At the DFT (PBE) level, Mn2FeNiP2 (Pmc21, orthorhombic) shows an E_form of -0.59 eV per atom.
At the RPBE level, B2 AlRu (Pm-3m) shows an E_form of -0.62 eV per atom. When it is measured, the formation enthalpy is -109 kJ/mol (calorimetry).
According to DFT (PBE), 4H-SiC (P63mc) (started as P63mc) (remark: doubtful: it includes the strain energy of another functional's geometry) has an E_form of -0.24 eV per atom. Experiment gives it a formation enthalpy of -66.6 kJ/mol (4H).
According to r2SCAN+rVV10, CoAg2NiAl4 (I4mm, tetragonal) (remark: doubtful: it includes the strain energy of another functional's geometry) has an E_form of -0.20 eV per atom.
According to DFT (PBE), BaCo2Al9 (P6/mmm) has an E_form of -0.42 eV per atom.
According to DFT-LDA, YLuScAlO6 (R3, rhombohedral) (remark: doubtful: it includes the strain energy of another functional's geometry) has an E_form of -3.67 eV per atom.
At the DFT (PBE) level, Nb4TaN5 (I4/mmm) shows an E_form of -0.95 eV per atom.
At the MS2 level, SiGeO4 (F-43m) (remark: doubtful: it includes the strain energy of another functional's geometry) shows an E_form of -2.19 eV per atom.
At the PET-MAD-S 1.6 (machine-learned potential) level, ZrTaNb2N4 (P3m1, trigonal) shows an E_form of -1.43 eV per atom.
At the PET-OMat-S (machine-learned potential) level, TiWRuCu (P4mm, tetragonal) shows an E_form of -0.08 eV per atom.
According to DFT (PBE), Pb2HfTiO6 (Fm-3m) (remark: doubtful: it includes the strain energy of another functional's geometry) has an E_form of -2.43 eV per atom.
At the MACE-MPA-0 (machine-learned potential) level, PrBi2O4Br (P4/mmm, tetragonal) shows an E_form of -2.10 eV per atom.
At the vdW-DF-cx level, KTlAl2H8 (Cmmm, orthorhombic) shows an E_form of -0.12 eV per atom.
At the DFT (PBEsol) level, TaMn2B6 (P6/mmm, hexagonal) shows an E_form of -0.47 eV per atom.
According to DFT-LDA, Zn4GeSiO8 (P3m1) (remark: doubtful: it includes the strain energy of another functional's geometry) has an E_form of -1.92 eV per atom.
According to DFT (PBE), Si4GeSn3 (Cm, monoclinic) (remark: doubtful: it includes the strain energy of another functional's geometry) has an E_form of 0.13 eV per atom.